First-principles data

With r²SCAN, we obtain for Cd2Zn3STe4 (R3m) a volume of 29 Å³/atom. With DFT-LDA, we obtain for In2Ga3AsSb4 (R3m) (remark: doubtful: it includes the strain energy of another functional's geometry) a formation energy of -0.1 eV/atom. With HSE, we obtain for K2SnBr6 (#225) (at the lattice parameters of K2SnCl6) a computed band gap of 1.8 eV. Calculations on Ga4Al3P6As (#160) (at the lattice parameters of In4Al3P6As) with r²SCAN yield a hole mass (harmonic mean over directions) of 0.264 m_e. Calculations on Rb2Na2AuBr2Cl (#10) with PET-OMat-S (machine-learned potential) yield a bulk modulus of 13 GPa. Calculations on MnFe3B4 (#25) with HSE yield a magnetic moment of 1.2 μB/atom. With r²SCAN, we obtain for HgAsP (#156) (remark: doubtful: it relaxed to a cell whose proportions differ from the given one's by over 8%) a shear modulus (Hill average) of 12.42 GPa, a Young's modulus (Hill average) of 31.93 GPa, an elastic constant C11 of 95.99 GPa, an elastic constant C12 of 18.34 GPa and an elastic constant C13 of 7.43 GPa. With HSE, we obtain for V3WC4 (#123) a computed band gap of 0.0 eV. With N12-SX, we obtain for Cu2GeSe3 (#8) a computed band gap of 0.0 eV. Experiment gives Cu2GeSe3 (monoclinic) a band gap of 0.78 eV. Calculations on Cu2MoTe4 (#121) with LMBJ yield a computed smallest direct gap of 0.544 eV. With r²SCAN, we obtain for Cu3PSe4 (#31) (-3% isotropic strain within the (001) plane) a longest distance from Cu to its first shell of neighbours of 2.392 Å and a strain normal to the (001) plane of 1.925 %. With r²SCAN, we obtain for MgFeIr (#74) (up-up-down-down spin configuration) (remark: doubtful) an energy relative to the parallel start of -25.41 meV per Fe atom. With GAM, we obtain for Ga2AlN2P (#44) an extinction coefficient at 193 nm of 1.925. With r²SCAN, we obtain for ordered Sr0.5Ca0.5PdO3 (#38) (-2.4% axial strain in the [010] direction) a volume of 12 Å³/atom. With WC, we obtain for Pt2Si (#194) (remark: doubtful: it includes the strain energy of another functional's geometry) a formation energy of -0.5 eV/atom. When Pt2Si (I4/mmm) is measured, the formation enthalpy is -190 kJ/mol (298.15 K, calorimetry). With PET-OMat-S (machine-learned potential), we obtain for Ti3NbC2N2 (R3m) a volume of 10 Å³/atom. Calculations on CsTaF6 (#166) with GGA-PBEsol (remark: doubtful) yield an electron effective mass of 6.79 m_e. Calculations on AgAlSnS4 (#5) with HSE yield a mean distance from the Sn site to its 4 nearest neighbours of 2.418 Å. With HSE06+D3(BJ), we obtain for n-decane (C10H22) a computed band gap of 8.1 eV. With GGA-PBEsol, we obtain for ordered AlAs0.75Sb0.25 (#115) a hole mass (harmonic mean over directions) of 0.220 m_e, a shear modulus (Hill average) of 35.97 GPa, a Young's modulus (Hill average) of 91.52 GPa, an elastic constant C11 of 122.4 GPa and an elastic constant C12 of 28.43 GPa. Calculations on MoNi3Cu4 (#115) with GGA-PBEsol yield a formation energy of 0.1 eV/atom. Calculations on Ti4AuTl3 (#123) with SevenNet-l3i5 (machine-learned potential) (remark: doubtful: it relaxed to a cell whose proportions differ from the given one's by over 8%) yield a shear modulus (Hill average) of 16.71 GPa, a Young's modulus (Hill average) of 47.36 GPa, an elastic constant C11 of 125.4 GPa, an elastic constant C12 of 74.55 GPa, an elastic constant C13 of 90.15 GPa and an elastic constant C33 of 99.49 GPa. With AM05+U+SOC, we obtain for BiCrI6 (#5) a computed band gap of 0.7 eV. With MVS, we obtain for Pt3IrGe4 (#12) a computed band gap of 0.0 eV. With HSE, we obtain for Cs2SiF6 (#225) (+2% isotropic strain within the (111) plane) a computed smallest direct gap of 8.968 eV, an energy relative to the unstrained cell of 1.193 meV/atom and a mean in-plane stress, positive in tension of 0.452 GPa. Calculations on La2Sn2O5Se2 (I4/mmm) with MACE-MPA-0+D3(BJ) (machine-learned potential) yield a volume of 19 Å³/atom. Calculations on beta-BeO (+3% isotropic strain within the (100) plane) with SCAN yield an electron effective mass of 0.56 m_e. Calculations on CoCu4Al7 (Cmm2) with GGA-PBEsol yield a density of states within about 0.4 eV of the Fermi level of 0.407 states/eV per atom. Calculations on Nb4ReMo (#65) with DFT-LDA (remark: doubtful: it includes the strain energy of another functional's geometry) yield a formation energy of -0.2 eV/atom. Calculations on YTaN2O (#26) (under 10 GPa pressure) with r²SCAN yield a volume of 12 Å³/atom. With r²SCAN+SOC, we obtain for Nb2V3Mo (R-3m) (-3% biaxial strain in the (0001) plane) (remark: doubtful: the average over energy may be far from the value at the Fermi level itself, and can even change the other way) a density of states within about 0.2 eV of the Fermi level of 0.639 states/eV per atom. Calculations on Fe6InGa3Al2 (#8) with SevenNet-l3i5 (machine-learned potential) (remark: doubtful: it relaxed to a cell whose proportions differ from the given one's by over 8%) yield a lowest optical phonon at the zone centre (negative if imaginary) of -81.41 cm⁻¹.